Calculated properties

Formula & Space group & Case & Functional & Remark & Result & observed \\
\hline
Ag1 Al1 S4 Zn2 & I$\bar{4}$2m, No. 121 & - & MGGAC & - & average electron effective mass 0.25 m_e & - \\
Sc1 Sn1 Te1 & P4/nmm, No. 129 & -0.5% biaxial strain in the (001) plane & SevenNet-0 (machine-learned potential) & - & volume 25.2 Å³ per atom & - \\
Ba1 Ga2 Ge1 Mn1 & P4/mmm, No. 123 & - & N12 & - & bulk modulus B$_0$ 85 GPa & - \\
Cd3Hg2STe4 & R3m & - & Stillinger-Weber (force field) & - & single-crystal elastic constant C44 17.79 GPa; Hill-averaged Poisson ratio 0.312; isotropic aggregate V$_P$ 3.293 km s⁻¹; S-wave velocity of the polycrystalline material 1.720 km s⁻¹; Debye temperature from elastic constants 180.6 K & - \\
Ba1 Ca1 O4 Sn1 & Cmcm, No. 63 & - & optB88-vdW & doubtful: it includes the strain energy of another functional's geometry & heat of formation -2.61 eV/atom & - \\
Al3 Cl4 O4 V1 & Fmm2, No. 42 & - & MACE-MPA-0+D3(BJ) (machine-learned potential) & - & volume 16.2 Å³ per atom & - \\
Li2InGaTe4 & I-4 & at 8 GPa & HSEsol & - & volume 25.5 Å³ per atom & - \\
Ti2Al2CN & Imm2 & - & DFT (PBEsol) & - & volume 12.0 Å³ per atom & - \\
Ag1 Mg2 Ni1 & P4/mmm, No. 123 & - & PBEsol+SOC & - & average DOS within approximately ±0.2 eV of the Fermi level 0.464 states/eV per atom & - \\
Al1 Ga1 In3 P5 & Imm2, No. 44 & - & DFT (PBEsol) & - & hole effective mass (harmonic mean over directions) 0.191 m_e; VRH shear modulus G 37.49 GPa; Hill-averaged Young's modulus 96.17 GPa; Hill-averaged Poisson ratio 0.283; hardness (Vickers, empirical estimate) 5.661 GPa & - \\
Bi1 O2 S4 Y3 & Cm, No. 8 & - & SevenNet-0 (machine-learned potential) & - & heat of formation -2.08 eV/atom & - \\
hexagonal InGaO3 & P63/mmc & +1.6% biaxial strain in the (11-20) plane & r2SCAN meta-GGA & - & unit cell dimension a 3.356 Å; cell length c 12.27 Å; density 6.558 g/cm^3; average nearest-neighbor distance 2.002 Å; minimum first-shell distance around In 2.195 Å; longest In–neighbour distance in the first coordination sphere 2.224 Å & unstrained InGaO3 (P63/mmc): a = 3.31, c = 12.039 Å (diffraction) \\
ScPO4 & Cmmm & - & DFT (PBEsol) & - & calculated minimum direct band gap 1.208 eV & - \\
Cu1 Rh2 Sc1 & P4/mmm, No. 123 & - & DFT (PBEsol) & - & average DOS within approximately ±0.2 eV of the Fermi level 1.210 states/eV per atom; average electron speed at the Fermi level 2.861 10⁵ m/s; VRH shear modulus G 71.50 GPa; Hill-averaged Young's modulus 189.6 GPa; single-crystal elastic constant C11 251.1 GPa; single-crystal elastic constant C12 143.6 GPa & - \\
Hf1 Mg2 O8 Sn1 Zn2 & C2/m, No. 12 & - & r2SCAN meta-GGA & doubtful & hole effective mass (harmonic mean over directions) 1.157 m_e & - \\
VAl & Cmmm & - & r2SCAN-L & - & average DOS within approximately ±0.2 eV of the Fermi level 0.627 states/eV per atom; average electron speed at the Fermi level 3.758 10⁵ m/s & - \\
Al1 Cu1 Ni1 Zr1 & P6$_3$mc, No. 186 & - & EAM (force field) & - & minimum optical phonon frequency ω$_{min}$ at the Γ point (imaginary modes negative) 88.63 1/cm & - \\
As1 Ca2 Mg1 P1 & Cmc2$_1$, No. 36 & +2.4% biaxial strain in the (010) plane & r2SCAN meta-GGA & - & unit cell dimension a 4.320 Å; length of lattice vector b 15.69 Å; cell length c 7.461 Å; density 2.763 g/cm^3; average nearest-neighbor distance 2.724 Å; minimum first-shell distance around Mg 2.551 Å & - \\
K3AgO2 & Ibam & - & DFT (PBEsol) & - & heat of formation -0.95 eV/atom & - \\
Rh2 Sc1 Si2 & Fmmm, No. 69 & - & HSE06 hybrid DFT & - & average DOS within approximately ±0.4 eV of the Fermi level 0.309 states/eV per atom & - \\
S2 Zr1 & P6$_3$mc, No. 186 & - & PBEsol+SOC & - & calculated minimum direct band gap 1.461 eV & - \\
Sr2Pd & I4/mmm & - & SevenNet-l3i5 (machine-learned potential) & - & single-crystal elastic constant C44 9.25 GPa; Hill-averaged Poisson ratio 0.318; isotropic aggregate V$_P$ 3.119 km s⁻¹; S-wave velocity of the polycrystalline material 1.610 km s⁻¹; Debye temperature from elastic constants 163.7 K & - \\
inverse perovskite Lu$_3$InN & - & - & r2SCAN+rVV10 & - & volume 19.9 Å³ per atom & volume = 20.39 Å³/atom (diffraction) \\
Hf1 O6 Si2 & Cm, No. 8 & on the lattice of HfTi2O6 & r2SCAN meta-GGA & without LO-TO splitting & highest-frequency Γ mode without LO–TO splitting 738 1/cm & - \\
Fe1 Ni1 Pt2 & P4/mmm, No. 123 & - & r2SCAN meta-GGA & - & unit cell dimension a 3.855 Å; cell length c 3.641 Å; density 15.49 g/cm^3; average nearest-neighbor distance 2.651 Å; minimum first-shell distance around Fe 2.651 Å; longest Fe–neighbour distance in the first coordination sphere 2.726 Å & a = 3.871, c = 3.635 Å (ferronickelplatinum), density = 15.39 g/cm³ (ferronickelplatinum) \\
Mg4 S2 Se1 Te1 & Amm2, No. 38 & - & SCAN & - & volume 25.8 Å³ per atom & - \\
CsNaPH & P3m1 & at 2 GPa & r2SCAN meta-GGA & - & total (electronic + ionic) dielectric constant 8.3 & - \\
C5 Hf1 Si2 W2 & P3m1, No. 156 & - & HSE12 & - & average DOS within approximately ±0.2 eV of the Fermi level 0.399 states/eV per atom & - \\
Ir1 Mg1 Zn2 & P4/mmm, No. 123 & - & r2SCAN meta-GGA & - & minimum optical phonon frequency ω$_{min}$ at the Γ point (imaginary modes negative) 126.8 1/cm & - \\
Sc2LiCuO4 & R-3m & 1 + 1 superlattice & HSE06 hybrid DFT & - & heat of formation -2.80 eV/atom & - \\
Au1 In1 Ni1 Pd1 & Pmmm, No. 47 & - & HSE06 hybrid DFT & doubtful & average electron speed at the Fermi level 6.784 10⁵ m/s & - \\
Pb2 Sc3 & R$\bar{3}$m, No. 166 & - & PET-OMAD-S (machine-learned potential) & - & bulk modulus B$_0$ 53 GPa & - \\